First-principles data

- antifluorite beryllium carbide, -1.5% uniaxial strain along [110]: PBEsol mean atomic volume 7 Å³/atom [measured: unstrained Be2C (Fm-3m): volume = 6.77 Å³/atom (diffraction)]